First-principles data

crystal	symmetry	case	theory	calculated electronic band gap [eV]	experimental value
ferroelectric lithium metatantalate	-	+0.75% uniaxial strain along [11-20]	DFT-PBE	3.77	unstrained LiTaO3 (near-stoichiometric ferroelectric LiTaO3, R3c): optical gap 4.7 eV (UV-visible-NIR absorption)
Li2BiNbO6	R3	-	HSE06@PBE	3.08	-
PdCoSi2	P2_1	-2.4% uniaxial strain along [100]	PW91	0.00	-
strontium titanium trioxide (SrTiO3)	P4mm	-	DFT-PBE	1.79	SrTiO3 (perovskite): band gap 3.2 eV (approximate value)